| crystal | space group | case | functional | remark | highest zone-center phonon frequency [cm-1] | measured |
|---|---|---|---|---|---|---|
| AgHg2InS4 | I-42m | +1% uniaxial strain along [001] | LDA | without LO-TO splitting | 314 | - |
| 1T-PtTe2 | - | ε_[11-20] = +0.5%, uniaxial | PBEsol | without LO-TO splitting | 170 | - |
| Mg4CsSb3 | P4/mmm | - | r²SCAN | without LO-TO splitting | 277 | - |
| AlWTaTi | F-43m | - | HSE06 | without LO-TO splitting | 327 | - |
| Ga2Sc2YN5 | I4/mmm | - | PBEsol | without LO-TO splitting | 687 | - |
| In7PAs6 | R3m | ε_[11-20] = -1%, uniaxial | PBEsol | without LO-TO splitting | 310 | - |
| LiCaAs | I4/mmm | - | HSE06 | without LO-TO splitting | 358 | - |
| GaNaAs | C2/m | pressurized to 3 GPa | HSE12 | without LO-TO splitting | 285 | - |
| lime (CaO) | - | - | BLYP+D3 | without LO-TO splitting | 286 | highest zone-centre phonon 295 cm⁻¹ (infrared dielectric response) |
| LiRh2Zr | P4/mmm | +2.4% [110]/[001] shear strain | HSE06 | without LO-TO splitting | 452 | - |
| Ir2Rh2Cu | Cm | at 10 GPa | PET-OMAD-S (machine-learned potential) | without LO-TO splitting | 246 | - |
| hexagonal Gd2O3 | P-3m1 | +3.38% [1-100]/[0001] shear strain | MACE-MPA-0 (machine-learned potential) | without LO-TO splitting | 460 | unstrained Gd2O3 (Ia-3): highest zone-centre phonon 569 cm⁻¹ (powder, Raman) |
| Al4InN5 | Imm2 | - | r²SCAN | without LO-TO splitting | 786 | - |
| Zn4HgTe5 | I-4m2 | pressurized to 4 GPa | PBEsol | without LO-TO splitting | 212 | - |
| Sn2NbZrSb2 | P4mm | in the unit cell of ZrNbGe2Sb2 | PET-OMat-S (machine-learned potential) | without LO-TO splitting | 270 | - |
| Ti6N | P-31m | +1.5% equibiaxial strain in (0001) | r²SCAN | without LO-TO splitting | 544 | - |